| formula | space group | case | experimental value | theory | remark | vacuum work function [eV] |
|---|---|---|---|---|---|---|
| strontium disilicide (SrSi2) | - | (11-20) surface slab, around 10 Å in thickness | - | PBEsol | - | 3.55 |
| tetragonal rutile vanadium dioxide (100) surface | - | film 9.1 angstroms in thickness | VO2 (P21/c): work function 4.81 eV | LDA | - | 5.75 |
| TaSiC2 | - | (11-20) surface slab, ≈10-Å-thick layer with the outermost Ta substituted by Zr, indices in the ordered crystal's lattice basis | - | PBEsol | - | 3.07 |
| Sc4InN5 | C2/m | (100) surface, 13.8 Å film | - | PBEsol | - | 3.47 |
| thorium digermanide (ThGe2) | - | (001) surface slab, approximately 10 Å thick, with Hf on the outermost Th sites | - | HSEsol | - | 4.36 |
| TaTiC2 | P4/mmm | (110) surface, 4.4 Å film | - | PBE | - | 3.54 |
| MoW2GeSi5 (010) surface | Fmm2, orthorhombic | film 20.4 angstroms in thickness | - | LDA | - | 4.57 |
| Bi2Sn3 (0001) surface | P-3m1, trigonal | film 21.0 angstroms in thickness | - | PBE | - | 3.95 |
| face-centered cubic gold (111) surface | - | film 9.4 angstroms in thickness | work function 5.5 eV ((111) face, two-photon photoemission) | PBE+D4 | - | 5.10 |
| Ta3CN2 (010) surface | Amm2, orthorhombic | film 18.5 angstroms in thickness | - | PBEsol | - | 4.52 |
| SrGa4 | I4/mmm | (100) surface, 4.4 Å film | - | PBEsol | - | 3.91 |
| CrAgTe2 (11-20) surface | P-3m1, trigonal | film 8.3 angstroms in thickness | - | HSE06 | doubtful: this k-mesh is coarse for a metal | 5.10 |
| Al5Mg | - | (010) surface slab, approx. thickness: 7 Å, orientation: {110} (parent cubic basis), substitution: Si for outermost Al | - | LDA | - | 4.08 |
| MoYSe3 | P3m1, trigonal | 2D form, 1-layer slab | - | PBE+D3(BJ) | doubtful | 4.37 |
| ZrGeTe (100) surface | P4/nmm, tetragonal | film 11.6 angstroms in thickness | - | PBEsol | - | 4.20 |
| HfZrSi2 | Pmc21 | (010) surface, 15.9 Å film | - | PBE | - | 3.86 |